Computed values

Ta2O5 (C2/m, monoclinic), at a pressure of 3 GPa; DFT (PBEsol); average volume per atom 13.2 Å³/atom [experiment: Ta2O5 (Pmmm) at ambient pressure: volume = 12.73 Å³/atom (diffraction)]
FrLuSe2 (R-3m, rhombohedral); PET-MAD-S 1.6+D3(BJ) (machine-learned potential); average volume per atom 31.9 Å³/atom
SrIn2I4 (C2/m, monoclinic), at a pressure of 4 GPa; hybrid DFT (HSE06); average volume per atom 34.7 Å³/atom
Fe2CoGe (P4/mmm, tetragonal), under biaxial strain of +1% in the (100) plane; BEEF-vdW; total magnetic moment per atom 1.33 μB/atom [experiment: unstrained Fe2CoGe (F-43m): saturation moment per atom = 1.35 μB (polycrystal, 5 K, SQUID magnetometry at 5 T)]
GaSc2BP4 (Pm, monoclinic); PET-OMat-S (machine-learned potential) (remark: without LO-TO splitting); highest Γ-point phonon frequency 599 cm-1
L12 ZrPt3; optB88-vdW; wavenumber of the lowest-lying optical phonon at the Brillouin zone centre (negative if imaginary) 106.2 cm-1
HfGe3O8 (Pm, monoclinic); DFT (r2SCAN) (remark: without LO-TO splitting); highest Γ-point phonon frequency 903 cm-1
Ga2SbB2P5 (Cm, monoclinic); DFT (r2SCAN); average volume per atom 19.4 Å³/atom
La2Au3Si (Pmm2, orthorhombic); DFT (r2SCAN); ρ_calc 10.35 g/cm3; mean distance to the closest neighbouring atom 2.789 Å; lattice parameter a 4.020 Å; lattice parameter b 4.432 Å; unit-cell parameter c 8.073 Å; mean La-site bond distance (CN = 12) 3.308 Å
HfZr2N (C2, monoclinic); r²SCAN+SOC; electronic density of states near the Fermi level (within about 0.4 eV) 0.570 states/eV per atom; Hf3N–Zr3N mixing energy (P6322 endmembers as reference) 1.895 meV atom⁻¹
InGaAlVAs4 (Pm, monoclinic), under uniaxial strain of +2.4% in the [100] direction; hybrid DFT (HSE06); computed Eg 1.11 eV
Ti2Hf3WC3 (P3m1, trigonal); DFT (PBEsol); average volume per atom 14.3 Å³/atom
MgCo2Al3 (P4/mmm, tetragonal); DFT (r2SCAN); ρ_calc 4.514 g/cm3; mean distance to the closest neighbouring atom 2.507 Å; lattice parameter a 2.786 Å; unit-cell parameter c 10.57 Å; mean Co-site bond distance (CN = 8) 2.453 Å
Hf2WC3 (P-3m1); OFR2 (remark: doubtful: it includes the strain energy of another functional's geometry); ΔHf -0.77 eV per atom
Ag4TiTe4 (I-42m, tetragonal); DFT (r2SCAN); directional harmonic mean hole mass ⟨1/mh*⟩⁻¹ 0.798 m₀
ordered MgS0.8Te0.2 (I-4m2, tetragonal), under biaxial strain of +2% in the (001) plane; r²SCAN+D3(BJ)-ATM; total (electronic + ionic) dielectric constant 6.7
BaSbAsO6 (P312, trigonal), at a pressure of 16 GPa; DFT (r2SCAN); wavenumber of the lowest-lying optical phonon at the Brillouin zone centre (negative if imaginary) 109.0 cm-1
ordered K0.25Rb0.75SrBi (I4mm, tetragonal); DFT (PBEsol) (remark: doubtful); directional harmonic mean hole mass ⟨1/mh*⟩⁻¹ 0.828 m₀
In3GaSe2S2 (R3m), +3% uniaxial strain along [11-20]; r²SCAN+D3(BJ); strain energy per atom 4.985 meV atom⁻¹; uniaxial stress (tension positive) 1.958 GPa
Ca2FeCo3Si2P2 (C2, monoclinic); optB88-vdW; average volume per atom 14.6 Å³/atom
Sc3AsS2Se4 (Cm), +1.5% uniaxial strain along [010]; MACE-MPA-0+D3(BJ) (machine-learned potential); average volume per atom 21.8 Å³/atom
SrAg5 (F-43m, cubic); DFT (PBEsol); average volume per atom 20.1 Å³/atom [experiment: SrAg5 (P6/mmm): volume = 21.47 Å³/atom (diffraction)]
KCuS (Cmcm, orthorhombic); DFT (r2SCAN); electron band mass 0.20 m₀
B5N3PAs (Imm2, orthorhombic), under +2.25% shear between [001] and [100]; DFT (PBEsol); strain energy per atom 3.176 meV atom⁻¹; shear stress 5.483 GPa